Calculated properties

At the GGA-PBEsol level, Ga4AlP2As3 in R3m (+0.5% biaxial strain in the (0001) plane) shows a computed minimum direct band gap of 0.870 eV.
According to PBE0, orthorhombic SnTi2O6 in #21 (cell parameters taken from GeTi2O6) has a computed minimum direct band gap of 6.136 eV.
According to HSE06@PBE, a freestanding sheet of WMoSe3Te (uniaxial ε = +0.75% along the shortest lattice translation) has a computed minimum direct band gap of 1.882 eV.
At the r²SCAN level, rhombohedral Li2SbNbO6 in #148 (ε_[11-20] = +1%, uniaxial) shows a computed minimum direct band gap of 3.812 eV.
According to PBE0, a sheet of PbO (+1.5% biaxial strain in its plane) has a computed minimum direct band gap of 3.993 eV.
According to GGA-PBE, monoclinic Mg2CdZnS4 in #6 has a computed minimum direct band gap of 2.194 eV.
According to PBE+D3(BJ), tetragonal Ca4PI5 in #139 (cell parameters taken from Ca4AsI5) has a computed minimum direct band gap of 2.008 eV.
According to HSE06, hexagonal aluminum monoxycarbide (Al2CO) in #187 has a computed minimum direct band gap of 3.022 eV.
At the HSE06 level, WMoSe2Te2 in P3m1 (-1% biaxial strain in the (0001) plane) shows a computed minimum direct band gap of 1.813 eV.
According to PBE0@PBE, orthorhombic Na4Mg2SeS3 in #42 (ε_[010] = +3%, uniaxial) has a computed minimum direct band gap of 4.226 eV.
According to HSE06, m-hafnia has a computed minimum direct band gap of 5.650 eV. In the lab, it shows a smallest direct gap of 5.61 eV (monoclinic, powder, 300 K, diffuse reflectance).
At the revPBE level, orthorhombic Sn2BiNbO6 in #25 shows a computed minimum direct band gap of 1.892 eV.